DFT results

Calculations on the random-alloy phase of Gd1.833Y1.167GaO6 in Cmc21 with r2SCAN yield a cell volume per atom of 14 Å3/atom.
With r2SCAN, we obtain for Ag2In2GeS6 in Cc a cell volume per atom of 24 Å3/atom.
Calculations on the random-alloy phase of HgTeS (S fraction 0.114) in F-43m with r²SCAN+rVV10 yield a cell volume per atom of 34 Å3/atom.
With r²SCAN+rVV10, we obtain for the random-alloy phase of Hf0.37Zr0.63Se2 in P-3m1 a cell volume per atom of 25 Å3/atom.
With r2SCAN, we obtain for BaSrTi2O6 in P4/mmm a cell volume per atom of 12 Å3/atom.
Calculations on wurtzite-stannite Cu2HgGeS4 with r2SCAN yield a cell volume per atom of 20 Å3/atom. As measured, Cu2HgGeS4 (I-42m) has a volume of 19.84 Å³/atom (diffraction).
Calculations on the random-alloy phase of Mo0.5Sn0.5O2 in P42/mnm with r²SCAN+U yield a cell volume per atom of 12 Å3/atom.
With r2SCAN, we obtain for a random alloy of Ti0.25Zn0.75NiSb in F-43m a cell volume per atom of 17 Å3/atom.
Calculations on pyrochlore Y2Ti2O7 with r2SCAN yield a cell volume per atom of 12 Å3/atom. When it is measured, the volume is 11.70 Å³/atom (293 K, diffraction).
With r²SCAN+rVV10, we obtain for the random-alloy phase of BN0.946P0.054 in P63/mmc (remark: The cell didn't keep the structure that is given, since its atoms moved up to 1.3 Å from their sites, the atoms of one kind of site moved 0.44 Å together and it was strained by 11%, so its values are those of a distorted form; The semilocal gap was 0.07 eV narrower at other k-points than at the end members' valleys, so the gap is too wide by about that) a cell volume per atom of 10 Å3/atom.
With r²SCAN+rVV10, we obtain for MgIn2Te4 in R-3m a cell volume per atom of 34 Å3/atom.
With r²SCAN+rVV10, we obtain for a random alloy of Ga0.244Al0.756Sb in F-43m a cell volume per atom of 29 Å3/atom.
Calculations on a random alloy of Nb3Te0.5Au0.5 in Pm-3n with r2SCAN yield a cell volume per atom of 18 Å3/atom.
With r2SCAN, we obtain for a random alloy of Cu2ZnGeS2.5Se1.5 in I-42m a cell volume per atom of 20 Å3/atom.
With r²SCAN+U+rVV10, we obtain for Mn2IBr3 in P-3m1 a cell volume per atom of 29 Å3/atom.
With r²SCAN+rVV10, we obtain for BiPaSe4 in P2/m a cell volume per atom of 31 Å3/atom.
With r2SCAN, we obtain for Y3GaO6 in Cmc21 a cell volume per atom of 13 Å3/atom.
Calculations on columbite-type MgV2O6 with r2SCAN yield a cell volume per atom of 10 Å3/atom. Measurements on MgV2O6 (C2/m) find a volume of 11.28 Å³/atom (diffraction).
With r2SCAN, we obtain for PtAu in P-3m1 a cell volume per atom of 16 Å3/atom.
With r²SCAN+rVV10, we obtain for the random-alloy phase of CdGe0.75Si0.25As2 in I-42d a cell volume per atom of 25 Å3/atom.
Calculations on Fe2Ga2S5 in P63/mmc with r²SCAN+rVV10 yield a cell volume per atom of 19 Å3/atom.
Calculations on YCuSnS3 in Pnma with r2SCAN yield a cell volume per atom of 21 Å3/atom.
With r2SCAN, we obtain for ThAgIn in P63/mmc a cell volume per atom of 25 Å3/atom.
With r²SCAN+rVV10, we obtain for AlRhCl6 in C2 a cell volume per atom of 22 Å3/atom.